Simulation summary

DFT (PBEsol) gives Co$_{2}$InSb [No. 12] (-1.5% biaxial strain in the (100) plane) a length of lattice vector a of 12.37 Å, a b lattice parameter of 4.079 Å, a c-axis lattice parameter of 5.027 Å, a density ρ of 9.384 g/cc, an average nearest-neighbor distance ⟨d$_{NN}$⟩ of 2.510 Å and a shortest center-to-vertex distance in the Sb coordination polyhedron of 2.482 Å.
In the lab, unstrained CuSn (NiAs type, P63/mmc) shows a = 4.198, c = 5.096 Å. DFT (PBEsol) gives NiAs-type CuSn [No. 194] (-3% uniaxial strain along [0001]) a length of lattice vector a of 4.156 Å, a c-axis lattice parameter of 4.823 Å, a density ρ of 8.391 g/cc, an average nearest-neighbor distance ⟨d$_{NN}$⟩ of 2.548 Å, a shortest center-to-vertex distance in the Sn coordination polyhedron of 2.685 Å and a maximum first-shell bond length around tin of 2.685 Å.
PBE+D3(BJ) predicts that ordered Cd$_{0.5}$Hg$_{0.5}$BrI [No. 115] (-1.5% biaxial strain in the (001) plane) has a length of lattice vector a of 4.251 Å, a c-axis lattice parameter of 12.07 Å, a density ρ of 5.530 g/cc, an average nearest-neighbor distance ⟨d$_{NN}$⟩ of 2.738 Å, a shortest center-to-vertex distance in the Cd coordination polyhedron of 2.802 Å and a maximum first-shell bond length around cadmium of 2.802 Å.
rev-vdW-DF2 gives ordered MoS$_{0.5}$Te$_{1.5}$ [No. 156] (P3m1 order with 22% unlike pairs) a length of lattice vector a of 3.447 Å, a c-axis lattice parameter of 13.69 Å, a density ρ of 7.155 g/cc and an average nearest-neighbor distance ⟨d$_{NN}$⟩ of 2.634 Å.
In experiments on NbSn2 (Fddd), a = 5.648, b = 9.86, c = 19.127 Å (diffraction, on the paper's own axes) and the density is 8.08 g/cm³. DFT (PBEsol) gives NbSn2 [Fddd] a length of lattice vector a of 5.626 Å, a b lattice parameter of 9.812 Å, a c-axis lattice parameter of 19.06 Å, a density ρ of 8.342 g/cc, an average nearest-neighbor distance ⟨d$_{NN}$⟩ of 2.870 Å and a shortest center-to-vertex distance in the Nb coordination polyhedron of 2.829 Å.
DFT (r2SCAN) predicts that Al$_{2}$BiLaO$_{6}$ [No. 132] (-3% biaxial strain in the (001) plane) has a length of lattice vector a of 5.162 Å, a c-axis lattice parameter of 7.831 Å, a density ρ of 7.922 g/cc, an average nearest-neighbor distance ⟨d$_{NN}$⟩ of 1.998 Å, a shortest center-to-vertex distance in the Bi coordination polyhedron of 2.481 Å and a maximum first-shell bond length around bismuth of 2.888 Å.
DFT (PBEsol) gives ordered Sn$_{0.375}$Si$_{0.125}$Ge$_{0.5}$ [No. 156] a length of lattice vector a of 4.215 Å, a c-axis lattice parameter of 13.86 Å, a density ρ of 5.252 g/cc and an average nearest-neighbor distance ⟨d$_{NN}$⟩ of 2.531 Å.
DFT (PBE) predicts that Pb2HfTiO6 [Pmm2] (-1% biaxial strain in the (001) plane) has a length of lattice vector a of 4.013 Å, a b lattice parameter of 7.932 Å, a c-axis lattice parameter of 4.383 Å, a density ρ of 8.770 g/cc, an average nearest-neighbor distance ⟨d$_{NN}$⟩ of 2.046 Å and a shortest center-to-vertex distance in the O coordination polyhedron of 1.761 Å.
In experiments on GaN (P63mc) at ambient pressure, the density is 6.09 g/cm³ (298 K). In experiments on GaN (wurtzite, P63mc) at ambient pressure, a = 3.189, c = 5.186 Å (298 K). DFT (PBE) predicts that wurtzite GaN [P63mc] (at 7.5 GPa) has a length of lattice vector a of 3.176 Å, a c-axis lattice parameter of 5.174 Å, a density ρ of 6.152 g/cc, an average nearest-neighbor distance ⟨d$_{NN}$⟩ of 1.942 Å, a shortest center-to-vertex distance in the N coordination polyhedron of 1.942 Å and a maximum first-shell bond length around nitrogen of 1.949 Å.
DFT (PBEsol) predicts that Ge4SnSiN8 [R3m] (-1% biaxial strain in the (0001) plane) has a length of lattice vector a of 5.794 Å, a c-axis lattice parameter of 14.51 Å, a density ρ of 6.488 g/cc, an average nearest-neighbor distance ⟨d$_{NN}$⟩ of 1.890 Å, a shortest center-to-vertex distance in the Si coordination polyhedron of 1.792 Å and a maximum first-shell bond length around silicon of 1.891 Å.
DFT (PBE) gives In2Ga2SeTe3 [Fmm2] a length of lattice vector a of 6.714 Å, a b lattice parameter of 11.96 Å, a c-axis lattice parameter of 12.08 Å, a density ρ of 5.689 g/cc and an average nearest-neighbor distance ⟨d$_{NN}$⟩ of 2.770 Å.
Experimentally, PdZn (P4/mmm) has a = 2.899, c = 3.346 Å (diffraction). DFT (PBEsol) gives L10 PdZn a length of lattice vector a of 2.865 Å, a c-axis lattice parameter of 3.349 Å, a density ρ of 10.38 g/cc and an average nearest-neighbor distance ⟨d$_{NN}$⟩ of 2.628 Å.
DFT (PBE) predicts that Ag$_{5}$Cu$_{2}$In$_{3}$ [No. 6] (-1.5% biaxial strain in the (001) plane) has a length of lattice vector a of 6.551 Å, a b lattice parameter of 3.085 Å, a c-axis lattice parameter of 9.545 Å, a density ρ of 8.859 g/cc, an average nearest-neighbor distance ⟨d$_{NN}$⟩ of 2.761 Å and a shortest center-to-vertex distance in the Ag coordination polyhedron of 2.716 Å.
DFT (PBEsol) gives C$_{2}$NNbTi$_{2}$ [No. 107] a length of lattice vector a of 3.062 Å, a c-axis lattice parameter of 12.96 Å, a density ρ of 6.195 g/cc, an average nearest-neighbor distance ⟨d$_{NN}$⟩ of 2.116 Å, a shortest center-to-vertex distance in the N coordination polyhedron of 2.095 Å and a maximum first-shell bond length around nitrogen of 2.211 Å.
DFT (PBEsol) gives Au$_{4}$FN [No. 215] (remark: doubtful) a length of lattice vector a of 4.810 Å, an average nearest-neighbor distance ⟨d$_{NN}$⟩ of 2.017 Å and a shortest center-to-vertex distance in the Au coordination polyhedron of 1.984 Å.
In the lab, unstrained CdS (phase not stated) shows a density of 4.82 g/cm³ (single crystal, hexagonal, class 6mm). DFT (PBEsol) predicts that CdS [P63mc] (-0.75% uniaxial strain along [0001]) has a length of lattice vector a of 4.124 Å, a c-axis lattice parameter of 26.65 Å, a density ρ of 4.888 g/cc, an average nearest-neighbor distance ⟨d$_{NN}$⟩ of 2.516 Å, a shortest center-to-vertex distance in the S coordination polyhedron of 2.516 Å and a maximum first-shell bond length around sulfur of 2.518 Å.
DFT (PBEsol) gives BaCrO$_{3}$Sr [No. 44] (at 3 GPa) a length of lattice vector a of 3.733 Å, a b lattice parameter of 3.817 Å, a c-axis lattice parameter of 12.92 Å, a density ρ of 5.861 g/cc, an average nearest-neighbor distance ⟨d$_{NN}$⟩ of 2.155 Å and an average Cr-site bond length (4 nearest neighbors) of 1.939 Å.
DFT (PBE) gives PtS$_{8}$Zr$_{3}$ [No. 166] a length of lattice vector a of 7.409 Å, a c-axis lattice parameter of 17.23 Å, a density ρ of 4.411 g/cc, an average nearest-neighbor distance ⟨d$_{NN}$⟩ of 2.498 Å, a shortest center-to-vertex distance in the Zr coordination polyhedron of 2.566 Å and a maximum first-shell bond length around zirconium of 2.582 Å.
DFT (PBEsol) predicts that LaYV2O8 [I-4m2] has a length of lattice vector a of 7.272 Å, a c-axis lattice parameter of 6.370 Å, a density ρ of 4.513 g/cc and an average nearest-neighbor distance ⟨d$_{NN}$⟩ of 1.823 Å.
DFT (PBEsol) gives W2GeSi3 [C2/m] (+0.5% uniaxial strain along [100]) a length of lattice vector a of 9.186 Å, a b lattice parameter of 9.139 Å, a c-axis lattice parameter of 4.571 Å, a density ρ of 10.49 g/cc, an average nearest-neighbor distance ⟨d$_{NN}$⟩ of 2.616 Å and a shortest center-to-vertex distance in the W coordination polyhedron of 2.614 Å.
r2SCAN+D3(BJ) gives HfSSe$_{3}$Sn [No. 156] (-2% biaxial strain in the (0001) plane) a length of lattice vector a of 3.669 Å, a c-axis lattice parameter of 12.41 Å, a density ρ of 6.497 g/cc, an average nearest-neighbor distance ⟨d$_{NN}$⟩ of 2.626 Å, a shortest center-to-vertex distance in the Hf coordination polyhedron of 2.645 Å and a maximum first-shell bond length around hafnium of 2.648 Å.
DFT (PBE) predicts that ordered Ta$_{0.5}$Nb$_{0.5}$P [No. 5] has a length of lattice vector a of 4.728 Å, a b lattice parameter of 11.41 Å, a c-axis lattice parameter of 7.470 Å, a density ρ of 8.746 g/cc, an average nearest-neighbor distance ⟨d$_{NN}$⟩ of 2.537 Å and a conventional-cell β of 108.3 °.
rev-vdW-DF2 predicts that ordered Sn$_{0.5}$Ge$_{0.5}$Se [No. 26] (+0.5% biaxial strain in the (001) plane) has a length of lattice vector a of 4.052 Å, a b lattice parameter of 4.468 Å, a c-axis lattice parameter of 11.31 Å, a density ρ of 5.663 g/cc, an average nearest-neighbor distance ⟨d$_{NN}$⟩ of 2.638 Å and a shortest center-to-vertex distance in the Sn coordination polyhedron of 2.805 Å.
DFT (PBEsol) predicts that GeSb2S4 [I-4m2] has a length of lattice vector a of 5.417 Å, a c-axis lattice parameter of 10.71 Å, a density ρ of 4.698 g/cc and an average nearest-neighbor distance ⟨d$_{NN}$⟩ of 2.681 Å.